MgSn2Zn5Te8 (P3m1) | PET-MAD-S 1.6 (machine-learned potential) | volume: 33 Å³/atom
ZrTaTi2Si4 (Pmmm) | PET-OMAD-S (machine-learned potential) | volume: 15 Å³/atom
WMoS2Se2 (P-6m2, no. 187), under biaxial strain of +3% in the (0001) plane | LDA | volume: 19 Å³/atom
GeSb2Se2Te2 (Imm2, no. 44) | PET-MAD-S 1.6 (machine-learned potential) | volume: 30 Å³/atom
In6Se7 (P21/m, no. 11), under biaxial strain of -2.25% in the (100) plane | PBEsol | volume: 25 Å³/atom [measured: unstrained In6Se7 (P21): volume 25.55 Å³/atom (diffraction)]
CuFeI4 (Cm), -1.5% biaxial strain in the (001) plane | rev-vdW-DF2 | volume: 29 Å³/atom
Cs2SnCdI6 (P4/m, no. 83), under biaxial strain of -0.75% in the (100) plane | SevenNet-0 (machine-learned potential) | volume: 46 Å³/atom
hexagonal-diamond Ge (P63/mmc) | PET-MAD-S 1.6 (machine-learned potential) | volume: 23 Å³/atom [measured: Ge (Fd-3m): volume 22.63 Å³/atom (298 K, diffraction)]
Ga3PAs2 (P63mc), +0.8% biaxial strain in the (10-10) plane | PET-MAD-S 1.6 (machine-learned potential) | volume: 22 Å³/atom
VRh3Co3As4 (P-6m2) | PBE | volume: 14 Å³/atom
TiTaNbCo9 (P4mm), -1.5% biaxial strain in the (110) plane | PBEsol | volume: 11 Å³/atom
TiMoS4 (P-6m2, no. 187), +1.5% [1-100] uniaxial strain | LDA | volume: 17 Å³/atom
Ba2SnTiO6 (Amm2, no. 38), -1.5% [010] uniaxial strain | PET-OMat-S (machine-learned potential) | volume: 14 Å³/atom
ordered Zr0.25Ti0.75Si2 (Amm2, no. 38) | r2SCAN | volume: 15 Å³/atom
β-Si3N4, +1.2% [11-20] uniaxial strain | PET-OMat-S (machine-learned potential) | volume: 11 Å³/atom [measured: unstrained Si3N4 (P63/m): volume 10.42 Å³/atom (diffraction)]
Cs2Pb2H3Br3 (Pmm2, no. 25) | PBEsol | volume: 34 Å³/atom